Computed values

HSE06 hybrid DFT run on Ta2V2C3 (R3m, rhombohedral), lattice fixed to that of Ta2Nb2C3 finished: theoretical band gap = 0.00 eV
LAK run on molybdenum (Mo) finished: density of states within about 0.2 eV of the Fermi level = 0.541 states/eV per atom, mean Fermi velocity = 8.155 10⁵ m/s, Drude plasma energy (mean over directions) = 8.080 eV, resistivity times mean free path, ρλ (mean over directions) = 6.916 10⁻¹⁶ Ω m² [experiment: plasma energy 5.78 eV (from infrared Drude fit, optical); Mo (Im-3m): product of resistivity and mean free path 7.7 10⁻¹⁶ Ω m² (film, 295 K, by Fuchs' model, Fuchs-Sondheimer fit of resistivity against thickness)]
r2SCAN+SOC run on Cu2SnS3 (Imm2) (remark: doubtful: it includes the strain energy of another functional's geometry) finished: energy of formation = -0.44 eV per atom [experiment: Cu2SnS3 (phase not stated): formation enthalpy -242.6 kJ/mol (298 K, EMF)]
DFT-LDA run on In5Ga3P8 (R3m, rhombohedral) (remark: doubtful: it includes the strain energy of another functional's geometry) finished: energy of formation = -0.25 eV per atom
HSE06 hybrid DFT run on Cs2P2SO5 (Imm2) finished: density = 2.898 g/cm³, mean distance to the nearest neighbour = 1.939 Å, lattice constant a = 6.840 Å, lattice constant b = 8.658 Å, lattice constant c = 8.511 Å, mean distance from S to its nearest neighbour = 2.130 Å
DFT (PBEsol) run on Zr5Mo (C2/m, monoclinic), biaxially strained by -1.2% in the (001) plane finished: theoretical band gap = 0.00 eV
HSE06 hybrid DFT run on Sr3MgN (Pm-3m, cubic) finished: lowest optical phonon at the zone centre (negative if imaginary) = 93.03 cm⁻¹
DFT (PBEsol) run on V4W (R-3m, rhombohedral) finished: resistivity times mean free path, ρλ (in the basal plane) = 4.448 10⁻¹⁶ Ω m², resistivity times mean free path, ρλ (along c) = 5.446 10⁻¹⁶ Ω m², Poisson's ratio (Hill average) = 0.388, longitudinal speed of sound in a polycrystal = 5.515 km/s, transverse speed of sound in a polycrystal = 2.364 km/s, elastic Debye temperature = 334.1 K
DFT-LDA run on Sr3OSe2 (P-3m1) finished: energy of formation = -2.31 eV per atom
HSE12s run on C2Si3 (Cm, monoclinic) (remark: doubtful) finished: density of states within about 0.2 eV of the Fermi level = 0.151 states/eV per atom
HSE06 hybrid DFT run on CsMg4PAs2 (P4/mmm, tetragonal) finished: theoretical band gap = 1.98 eV
HSE06 hybrid DFT run on CdSnSSe (P-6m2) finished: theoretical smallest direct gap = 0.519 eV
DFT (PBEsol) run on InGa3P4 (Pm, monoclinic), under 6 GPa finished: volume = 20.0 Å³ per atom
r2SCAN meta-GGA run on Ru4NiPt3P4 (P-43m, cubic) finished: lowest optical phonon at the zone centre (negative if imaginary) = 70.29 cm⁻¹
DFT (PBEsol) run on Rb2PbCd2Te4 (C2/m, monoclinic) finished: transverse speed of sound in a polycrystal = 1.411 km/s, elastic Debye temperature = 141.9 K
r2SCAN meta-GGA run on PbSn5Se6 (C2/m, monoclinic), under +3.6% shear between [001] and [010] (remark: doubtful: differences from other cells or methods may come from unequal k-meshes, smearings or other settings) finished: lowest optical phonon at the zone centre (negative if imaginary) = -57.57 cm⁻¹